Calculated properties

BaMnO₂₄Sr₇Ti₇ [R3m] was studied in r2SCAN+U, where its formation energy equals -3.34 eV/atom. La₃Pd₄Sn₆ [Pnma] was studied in r2SCAN meta-GGA, where its formation energy equals -0.87 eV/atom. Rb2CuBr4 [P4/mmm] was studied in r2SCAN+U+rVV10, where its formation energy equals -1.32 eV/atom. La₃Sn₅Tl₂ [Cmmm] was studied in r2SCAN meta-GGA, where its formation energy equals -0.63 eV/atom. AsSe₂SiY₄ [P2/m] was studied in r2SCAN meta-GGA, where its formation energy equals -1.77 eV/atom. Within r2SCAN+rVV10, Br₇TiTl₃ [Cm] is found to have a formation energy of -1.09 eV/atom. Ir₈Rh₂Ta [C2/m] was studied in r2SCAN meta-GGA, where its formation energy equals -0.23 eV/atom. Within r2SCAN+U, Cu₃O₆Se [Cmcm] is found to have a formation energy of -0.74 eV/atom. AuTl₂ [I4/mcm] was studied in r2SCAN meta-GGA, where its formation energy equals -0.04 eV/atom. Ga₂I₈Ra [C2/m] was studied in r2SCAN+rVV10, where its formation energy equals -0.94 eV/atom. Within r2SCAN+rVV10, C₁₈H₂₆N₂O₂₀Yb₂ [P1̄] is found to have a formation energy of -0.92 eV/atom. Within r2SCAN+U, Cu2MnCl6 [P21/c] is found to have a formation energy of -0.97 eV/atom. francisite-type ClCu₃ErO₈Se₂ was studied in r2SCAN+U, where its formation energy equals -1.47 eV/atom. LaNa₃Nb₂O₁₂Ti₂ [C2] was studied in r2SCAN meta-GGA, where its formation energy equals -3.02 eV/atom. Within r2SCAN meta-GGA, Au₃Sb [Cmcm] is found to have a formation energy of 0.09 eV/atom. Within r2SCAN meta-GGA, GeNa₃O₈Rh₃ [R3̄m] is found to have a formation energy of -1.46 eV/atom. Within r2SCAN+rVV10, Ba₂Bi₂Ga₃ [C2/m] is found to have a formation energy of -0.62 eV/atom. Within r2SCAN+U, Cr₅O₁₀P₂ [P1̄] is found to have a formation energy of -2.17 eV/atom. Within r2SCAN meta-GGA, CaOSeZn [Cmc2₁] is found to have a formation energy of -2.00 eV/atom. Within r2SCAN meta-GGA, In₄Ni₂Sc₃ [P6̄] is found to have a formation energy of -0.54 eV/atom. Within r2SCAN meta-GGA, HfZn2 [P63/mmc] is found to have a formation energy of -0.29 eV/atom. Within r2SCAN meta-GGA, HfPdCu2 [Pmmn] is found to have a formation energy of -0.39 eV/atom. Within r2SCAN meta-GGA, Mn₃SiW₂ [P6₃/mmc] is found to have a formation energy of -0.14 eV/atom. Within r2SCAN meta-GGA, Pd₃Y [I4/mmm] is found to have a formation energy of -0.84 eV/atom. In the lab, Pd3Y (Pm-3m) shows a formation enthalpy of -316 kJ/mol (direct synthesis calorimetry). Tl2NiIrO6 [C2/m] was studied in r2SCAN+U, where its formation energy equals -0.94 eV/atom. Ni3Ga2 [R-3m] was studied in r2SCAN meta-GGA, where its formation energy equals -0.29 eV/atom. Within r2SCAN meta-GGA, AgAu₉Sn₂ [P1̄] is found to have a formation energy of 0.02 eV/atom. Within r2SCAN meta-GGA, DyFe2B2 [I4/mmm] is found to have a formation energy of -0.36 eV/atom. Within r2SCAN meta-GGA, AsCoHY [P4/nmm] is found to have a formation energy of -0.83 eV/atom. C5H12CdCl3N [Cc] was studied in r2SCAN+rVV10, where its formation energy equals -0.45 eV/atom. La4Pd12Zn [Im-3m] was studied in r2SCAN meta-GGA, where its formation energy equals -0.84 eV/atom. Within r2SCAN+rVV10, Cs2TeS [Pnma] is found to have a formation energy of -1.13 eV/atom.